First-principles data

1. CrMo3N4 (space group No. 187): r2SCAN (remark: doubtful) electronic DOS in a window of about ±0.4 eV centered on the Fermi energy 0.516 states/eV per atom
2. Mg3O4Zn, slab model of the (100) surface, t ≈ 8 Å, outermost Mg atoms replaced with Cd: PBE electron affinity (EA) 3.86 eV
3. NTi, (110) slab, 10.5-Å-thick slab: PBE mean NN distance 2.059 Å, vertical distance between the film's topmost and bottommost nuclei 8.935 Å, shortest interatomic distance d_min 1.989 Å
4. AlSb, (110) slab, 17.4-Å-thick slab: PBEsol mean NN distance 2.663 Å, vertical distance between the film's topmost and bottommost nuclei 15.82 Å, shortest interatomic distance d_min 2.643 Å
5. F2TaTe (space group No. 123), substitutional arsenic impurity at the tellurium site (As_{Te}), on 1 of 8 sublattice sites: PBEsol substitutional energy 0.27 eV
6. BiSbSe3 (space group R3m): HSE06 (remark: doubtful: the step to a band edge, which was taken from another method's bands, may not hold here) calculated Eg 0.22 eV
7. Al2CoO4 (space group No. 227), neutral missing oxygen atom (v_{O}), 28-site supercell: PBE net μ_spin per cell 0.000 Bohr magnetons, maximum local spin moment 2.558 Bohr magnetons
8. InGaAlN3 (space group Cm): SevenNet-0 (machine-learned potential) heat of formation -0.55 eV per atom
9. S3Sb2 (space group No. 12), two-dimensional crystal, layer number N = 1: PBE+D3(BJ) electron affinity (EA) 4.71 eV
10. HfO6SnZn2 (space group No. 8): PBE electron effective mass m* 0.29 m_e
11. RuIr2NiAl4 (space group R-3m), Fe substituting for Al (next to 4 Ir, 1 Ni and 3 Ru), 3.57% Fe: PBEsol net μ_spin per cell 3.305 Bohr magnetons, maximum local spin moment 2.904 Bohr magnetons
12. Cs2H6Pt (space group No. 225): PBEsol volume 19.2 Å3/atom
13. SiGe (space group P21/m), As substituting for Ge (next to 3 Ge and 1 Si), under +2% of biaxial strain in the (001) plane ({110} on the underlying cubic axes), 1 in 16: PBEsol lattice parameter a 5.644 Å, length of lattice vector b 4.002 Å, c 7.756 Å, mean distance between the dopant and its 4 nearest neighbours 2.497 Å, per-atom volume change ΔV/V0 -0.208 %
14. orthorhombic FeS2, neutral missing sulfur atom (v_{S}), Fe-rich limit, 24-atom supercell: PET-OMat-S (machine-learned potential) E_form 1.81 eV
15. GeMo2Si3 (space group No. 38), (010) slab, 4.6-Å-thick slab: PBEsol electronic DOS in a window of about ±0.2 eV centered on the Fermi energy 0.684 states/eV per atom
16. hexagonal Ag2O (space group P-3m1), Hg substituting for Ag, 1 in 18: PET-OMat-S (machine-learned potential) substitutional energy -0.26 eV
17. BiGaO3 (space group No. 12): PBE volume 13.8 Å3/atom
18. MnO3Ti (space group No. 161): TPSS maximum local spin moment 4.187 Bohr magnetons; vs expt.: ordered moment = 3.9 μB (for Mn, at 2 K, by neutron diffraction)
19. TiTaAl6 (space group P4/mmm), neutral N interstitial, 32-atom cell, from the pure elements: r2SCAN E_form -0.43 eV
20. BiISe (space group No. 62), neutral iodine antisite on the selenium site (I_{Se}), 24-site supercell: PBE+D3(BJ) calculated widest band gap in the vicinity of the Fermi level 1.385 eV, calculated energy gap between occupied and unoccupied states 0.000 eV; vs expt.: undoped BiISe (Pnma): band gap = 1.3 eV (experimental value quoted from Springer Materials)
21. MoReS4 (space group No. 6), two-dimensional crystal, 2 ML: r2SCAN+rVV10 electronic DOS in a window of about ±0.2 eV centered on the Fermi energy 0.513 states/eV per atom
22. Ga3InSe3Te (space group No. 156), neutral selenium antisite on the gallium site (Se_{Ga}) (site 2 of 3), 32-atom supercell, +2% in-plane biaxial strain, (0001)-oriented in the ordered crystal's frame: PBE+D3(BJ) mean outward relaxation of the nearest neighbours around the defect 0.188 Å, greatest distance moved by any host atom 0.751 Å
23. In2NiPdZn2Zr4 (space group No. 38): PBE density 7.772 g/cm³, mean NN distance 2.679 Å, lattice parameter a 3.469 Å, length of lattice vector b 10.46 Å, c 10.49 Å, average distance between Ni and its 9 nearest neighbours 2.734 Å
24. SrCu2Ga (space group R-3m), (11-20) surface, 8.4 Å film: PBE+D4 electronic DOS in a window of about ±0.2 eV centered on the Fermi energy 0.666 states/eV per atom
25. AlInN2 (space group No. 156): RPBE volume 13.4 Å3/atom
26. B2 CsH, (110) slab, 16.3-Å-thick slab: PBE vertical distance between the film's topmost and bottommost nuclei 13.57 Å, shortest interatomic distance d_min 3.189 Å
27. GaIn2O6Sc (space group No. 187), (11-20) slab, 3.4-Å-thick slab: PBE electron affinity (EA) 4.22 eV
28. Al3GaN4 (space group No. 166), neutral missing gallium atom (v_{Ga}), 32-atom simulation cell, with respect to the elemental phases: PBE E_form 4.73 eV
29. chalcopyrite CuGaSe2 (space group No. 122), (110) slab, 9.8-Å-thick slab: r2SCAN ionisation energy 5.31 eV
30. InNa (space group No. 221), (110) slab, 16.1-Å-thick slab: LDA electronic DOS in a window of about ±0.2 eV centered on the Fermi energy 0.536 states/eV per atom
31. W2MoSi6 (space group Fmmm): PBEsol (remark: doubtful: it includes the strain energy of another functional's geometry) heat of formation -0.49 eV per atom
32. Ga2In3P5 (space group No. 119): PET-OMAD-S (machine-learned potential) volume 23.2 Å3/atom